Li2GeMoO6 in R-3 by DFT (r2SCAN) → lattice constant a 5.009 angstrom, unit cell dimension c 13.08 angstrom, density 4.881 g/cm^3, mean NN distance 1.904 angstrom
HFeS2 in Cmcm, pressurized to 12 GPa by DFT (PBEsol) (remark: doubtful) → average volume per atom 12.2 Å³ per atom
calcite-type InBO3 in R-3c by optB88-vdW → calculated lowest direct band-gap energy E_dir 3.060 eV
SiPbN2F2 in Cmmm by DFT (LDA) (remark: doubtful: it includes the strain energy of another functional's geometry) → formation enthalpy -1.03 eV per atom
Fe6CoPt in P4/mmm, +0.5% isotropic strain within the (001) plane by EAM (force field) → total energy per atom referenced to zero strain 0.391 meV atom⁻¹, half-trace of the in-plane stress tensor (compression negative) 1.087 GPa
LiCo7O8 in R-3m by PET-OMat-S (machine-learned potential) (remark: doubtful) → average volume per atom 9.6 Å³ per atom
Pb3ZrNb2O9 in Pmm2 by SevenNet-l3i5 (machine-learned potential) → wavenumber of the lowest-lying optical phonon at the Brillouin zone centre (negative if imaginary) -39.36 cm⁻¹
WPtS4, ultrathin sheet by DFT (PBEsol) → formation enthalpy -0.37 eV per atom
ordered K1.5Na0.5SeO4 in P-3m1, keeping the K3NaS2O8 lattice by SevenNet-0+D3(BJ) (machine-learned potential) → shear modulus (VRH average) 24.81 GPa, Young's modulus (Voigt–Reuss–Hill average) 64.37 GPa, elastic constant C11 86.13 GPa, elastic constant C12 36.77 GPa, elastic constant C13 27.23 GPa, elastic constant C33 124.3 GPa
Li5SbO5 in C2/m by PET-OMAD-S+D3(BJ) (machine-learned potential) → average volume per atom 9.4 Å³ per atom [lab value: volume = 9.64 Å³/atom (diffraction)]
TaNbN2 in P-6, -1.5% biaxial strain in the (0001) plane by PET-MAD-S 1.6 (machine-learned potential) → average volume per atom 11.2 Å³ per atom
PbZnTe2 in R-3m, pressurized to 2 GPa by DFT (r2SCAN) → lattice constant a 4.239 angstrom, unit cell dimension c 21.39 angstrom, density 7.896 g/cm^3, mean NN distance 2.957 angstrom, d_min(Zn–first shell) 2.879 angstrom, maximum distance from Zn to its first-shell neighbors 2.879 angstrom